Q: What does DFT-PBEsol give for orthorhombic CoNi3Si8 (Cmmm, #65) ([010] axis strained uniaxially by +1.6%)?
A: The lattice parameter a is 7.526 Å, the b-axis lattice constant is 10.87 Å, the c lattice constant is 3.768 Å, the ρ_calc is 4.953 g/cm3, the mean nearest-neighbour distance is 2.304 Å and the shortest Ni–neighbor distance in the first coordination shell is 2.315 Å.

As measured, CuSbS2 (Pnma) has a = 6.021, b = 3.802, c = 14.501 Å (orthorhombic chalcostibite, powder XRD, on the paper's own axes) and a density of 4.95 g/cm³ (chalcostibite, natural mineral).
Q: What does PBE+D3(BJ) give for CuSbS2 (Pnma)?
A: The lattice parameter a is 6.014 Å, the b-axis lattice constant is 3.763 Å, the c lattice constant is 14.17 Å, the ρ_calc is 5.167 g/cm3 and the mean nearest-neighbour distance is 2.325 Å.

Task: estimate the DFT (r2SCAN) result for orthorhombic Si3Ge5 (Pmm2, #25) (ε_biax = -1.5% in the (100) plane).
Answer: lattice parameter a 3.974 Å, b-axis lattice constant 7.774 Å, c lattice constant 5.483 Å, ρ_calc 4.386 g/cm3, mean nearest-neighbour distance 2.375 Å and shortest Ge–neighbor distance in the first coordination shell 2.386 Å

Q: What does DFT-PBE give for trigonal In2NAs (P3m1, #156) (ε_biax = +1.5% in the (0001) plane)?
A: The lattice parameter a is 3.996 Å, the c lattice constant is 19.60 Å, the ρ_calc is 5.854 g/cm3, the mean nearest-neighbour distance is 2.345 Å, the shortest In–neighbor distance in the first coordination shell is 2.167 Å and the longest In–X distance (X = first-shell neighbor) is 2.646 Å.

Task: estimate the DFT-PBEsol result for hexagonal TaNbN2 (P-6m2, #187) (P-6m2 ordering, 25% unlike pairs).
Answer: lattice parameter a 2.930 Å, c lattice constant 5.731 Å, ρ_calc 11.77 g/cm3 and mean nearest-neighbour distance 2.215 Å

Q: What does DFT (LDA) give for trigonal GeSi3O8 (P3m1, #156)?
A: The lattice parameter a is 5.314 Å, the c lattice constant is 8.698 Å, the ρ_calc is 2.224 g/cm3 and the mean nearest-neighbour distance is 1.610 Å.

Task: estimate the DFT (r2SCAN) result for Ta2Nb2AsP3 (C2) (+2% uniaxial strain along [100]).
Answer: lattice parameter a 4.849 Å, b-axis lattice constant 11.40 Å, c lattice constant 4.752 Å, ρ_calc 9.048 g/cm3, mean nearest-neighbour distance 2.540 Å and shortest P–neighbor distance in the first coordination shell 2.529 Å

As measured, unstrained Hg4GeS6 (low-temperature monoclinic, Cc) has a density of 6.9 g/cm³.
Task: estimate the DFT-PBE result for Hg4GeS6 (Cc) (+0.75% biaxial strain in the (001) plane).
Answer: lattice parameter a 12.78 Å, b-axis lattice constant 7.402 Å, c lattice constant 12.66 Å, ρ_calc 6.300 g/cm3, mean nearest-neighbour distance 2.416 Å and shortest Ge–neighbor distance in the first coordination shell 2.215 Å

Measurements on BaFe2As2 (I4/mmm) find a = 3.962, c = 13.017 Å (ThCr2Si2 type, 298 K).
Q: What does DFT-PBEsol give for Ba-122 (BaFe2As2)?
A: The lattice parameter a is 3.918 Å, the c lattice constant is 12.41 Å, the ρ_calc is 6.952 g/cm3, the mean nearest-neighbour distance is 2.512 Å, the shortest As–neighbor distance in the first coordination shell is 2.300 Å and the longest As–X distance (X = first-shell neighbor) is 2.300 Å.

Task: estimate the DFT-PBE result for rhombohedral LiFeC2O6 (R32, #155) ([0001] axis strained uniaxially by +1.5%).
Answer: lattice parameter a 4.627 Å, c lattice constant 16.48 Å, ρ_calc 2.980 g/cm3, mean nearest-neighbour distance 1.472 Å, shortest C–neighbor distance in the first coordination shell 1.297 Å and longest C–X distance (X = first-shell neighbor) 1.297 Å

As measured, Sn (I41/amd) has a = 5.83, c = 3.182 Å (beta-Sn, tetragonal, powder, XRD) and a density of 7.3 g/cm³ (white tin (β, body-centred tetragonal)).
Q: What does DFT-PBE give for β-Sn (I41/amd)?
A: The lattice parameter a is 5.930 Å, the c lattice constant is 3.227 Å, the ρ_calc is 6.949 g/cm3 and the mean nearest-neighbour distance is 3.073 Å.

Task: estimate the DFT-PBE result for Cr6Co16Si7 (I4/mmm).
Answer: lattice parameter a 7.780 Å and c lattice constant 10.99 Å

Experiment gives SnO2 (P42/mnm) a = 4.74 Å and a density of 7 g/cm³ (cassiterite, synthetic).
Task: estimate the DFT (r2SCAN) result for rutile SnO2 (P42/mnm, #136).
Answer: lattice parameter a 4.766 Å, c lattice constant 3.208 Å, ρ_calc 6.869 g/cm3 and mean nearest-neighbour distance 2.062 Å

Q: What does DFT-PBEsol give for orthorhombic Ti2IrCo2Al (Amm2, #38) (ε_biax = -0.75% in the (100) plane)?
A: The lattice parameter a is 3.893 Å, the b-axis lattice constant is 3.734 Å, the c lattice constant is 10.76 Å, the ρ_calc is 9.190 g/cm3, the mean nearest-neighbour distance is 2.517 Å and the shortest Al–neighbor distance in the first coordination shell is 2.596 Å.

Task: estimate the DFT (LDA) result for trigonal HfMoN2 (P-3m1, #164) (ε_biax = -1% in the (0001) plane).
Answer: lattice parameter a 2.879 Å, c lattice constant 5.759 Å, ρ_calc 12.15 g/cm3, mean nearest-neighbour distance 2.184 Å, shortest Hf–neighbor distance in the first coordination shell 2.230 Å and longest Hf–X distance (X = first-shell neighbor) 2.230 Å

Q: What does DFT-PBE give for monoclinic In2AlGaAs4 (Pm, #6) (ε_biax = +2.25% in the (010) plane)?
A: The lattice parameter a is 7.051 Å, the b-axis lattice constant is 4.146 Å, the c lattice constant is 7.463 Å, the ρ_calc is 4.765 g/cm3, the mean nearest-neighbour distance is 2.557 Å and the shortest In–neighbor distance in the first coordination shell is 2.656 Å.